Computed values

Within HSE, AgBa$_{2}$CuF$_{2}$Te$_{2}$ in #115 (at 3 GPa) is found to have a calculated band gap of 2.30 eV.
Within HSE, AgBaBrI$_{2}$ in #5 is found to have a calculated band gap of 3.90 eV.
F$_{6}$SbSc in #148 was studied in optB88-vdW, where its calculated band gap equals 4.30 eV.
Within PBEsol+SOC, Ge$_{2}$I$_{6}$Mn in #12 is found to have a calculated band gap of 1.24 eV.
Within HSE, GaInO$_{4}$Zn in #160 (+1.5% shear strain between [0001] and [11-20]) is found to have a calculated band gap of 2.95 eV. In experiments on unstrained GaInO4Zn (R-3m), the band gap is 3.5 eV (single crystal).
Within r²SCANh, SSe$_{2}$SnTeTi in #1 is found to have a calculated band gap of 1.05 eV.
Within GGA-PBEsol, As$_{2}$Ga$_{2}$In$_{2}$PSb in #35 is found to have a calculated band gap of 0.00 eV.
Co4Sb4TeSe3 in R3 was studied in HSE, where its calculated band gap equals 1.08 eV.
Within r²SCAN+rVV10, Cl$_{6}$CsNaW in #149 is found to have a calculated band gap of 0.00 eV.
BaBi$_{2}$Mg$_{2}$ in #139 was studied in HSE, where its calculated band gap equals 0.59 eV.
AuCsS in #63 was studied in r²SCAN0, where its calculated band gap equals 3.67 eV.
Ba4SrAu2S8 in I4/mmm was studied in HSE, where its calculated band gap equals 0.72 eV.
Within HSE03, CdMgPd$_{2}$ in #225 is found to have a calculated band gap of 0.00 eV.
Within HSE, AlGaHf in #129 is found to have a calculated band gap of 0.00 eV.
Within r²SCAN+rVV10, Co$_{2}$Ru$_{3}$Ta in #187 is found to have a calculated band gap of 0.00 eV.
Within r²SCAN, L12 AgPt$_{3}$ (+1.6% uniaxial strain along [001], other dimensions held) is found to have a calculated band gap of 0.00 eV.
AgP2 in P21/c (+2% biaxial strain in the (100) plane, other dimensions held) was studied in HSE, where its calculated band gap equals 1.27 eV.
Cd$_{6}$SSe$_{3}$Te$_{2}$ in #5 was studied in HSE, where its calculated band gap equals 1.34 eV.
Within HSE, FrSe$_{2}$Y in #166 (+1.6% uniaxial strain along [11-20]) is found to have a calculated band gap of 2.66 eV.
Within DD-RSH-CAM, B1 MgO (+2.25% uniaxial strain along [111]) is found to have a calculated band gap of 8.22 eV. In experiments on unstrained MgO (Fm-3m), the band gap is 7.8 eV.
Within HSE06+D3(BJ), SnPtS3Se in Cm is found to have a calculated band gap of 1.16 eV.
AgMg2GaO4 in I-42m was studied in SOGGA, where its calculated band gap equals 0.74 eV.
AuCdSr$_{2}$ in #38 (on the lattice of Sr2MgAu) was studied in HSEsol, where its calculated band gap equals 0.00 eV.
Within HSE06+D3(BJ), SnTe$_{2}$ in #14 is found to have a calculated band gap of 0.77 eV.
Within SCAN0, Zr2Pt2GaSb in I-42d (at 4 GPa) is found to have a calculated band gap of 2.31 eV.
TiSi3O8 in C2/m was studied in DD-r²SCANH, where its calculated band gap equals 4.35 eV.
Cu$_{2}$P$_{2}$Y in #164 was studied in SCAN+rVV10, where its calculated band gap equals 0.00 eV.
Within r²SCAN, Nb2PtNi in Cmmm is found to have a calculated band gap of 0.00 eV.
Within HSE, ZrAs in P63mc is found to have a calculated band gap of 0.00 eV. Experimentally, ZrAs (P63/mmc) has a band gap of 0 eV (metallic, no gap).
GeMnRb$_{2}$S$_{4}$ in #121 (on the lattice of Rb2MnSnS4) was studied in HSE, where its calculated band gap equals 3.17 eV.
MgCdZn2S4 in Amm2 was studied in LDA, where its calculated band gap equals 1.67 eV.
Within HSE, Hf$_{2}$N$_{2}$Te in #71 is found to have a calculated band gap of 1.44 eV.